crystal	symmetry	case	experiment	method	remark	result
O$_2$Zr	P4$_2$/nmc	sheared by +1.5% between the [001] and [100] axes	-	rigid-ion Morse (force field)	doubtful: this method may have relaxed the cell to another structure than the given one	lowest q = 0 optical phonon frequency ν$_{opt}$ (minus sign if imaginary) 205.7 cm⁻¹
HfSeSi	P4/nmm	under biaxial strain of +1% in the (001) plane	-	GGA-PBEsol	-	ε$_{zz}$ (z normal to the (001) plane) -0.823 %
h-BN	P63/mmc	-1.6% uniaxial strain along [1-100]	-	LDA	-	ΔE vs. the undeformed cell 6.122 meV atom⁻¹; σ (uniaxial, tension positive) -14.02 GPa
ordered In$_{0.5}$Ga$_{0.5}$N	P3m1	under biaxial strain of +2% in the (0001) plane	In0.5Ga0.5N (alloy, wurtzite, P63mc): band gap = 1.75 eV (film, 295 K, optical absorption)	LDA	-	calculated smallest valence-to-conduction band gap at the same k-point 0.171 eV
AgMo	Cmmm	under biaxial strain of -2.4% in the (100) plane	-	GGA-PBEsol	doubtful	ΔE vs. the undeformed cell 2.324 meV atom⁻¹
MgZnTe2	P-4m2	-	-	PET-MAD-S 1.6 (machine-learned potential)	-	formation energy from the elements -0.83 eV/atom
In$_2$O$_3$	P$\bar{3}$m1	-	In2O3 (cubic bixbyite, Ia-3): band gap = 2.7 eV (single crystal, photoemission)	GW (G0W0@PBE)	-	calculated smallest valence-to-conduction band gap at the same k-point 0.927 eV
MnFeCoPd	Amm2	-1.5% biaxial strain in the (001) plane	-	GGA-PBE	-	first-shell Mn bond distance (max.) 3.098 angstrom; ε$_{zz}$ (z normal to the (001) plane) 1.189 %